Benchmark for C10H18N8NiO2 (P-1)

### Volume
| source | value | notes |
|---|---|---|
| measured | 8.68 Å³/atom | 100 K, diffraction |
| r2SCAN+rVV10 | 8.3 Å³/atom | calculated |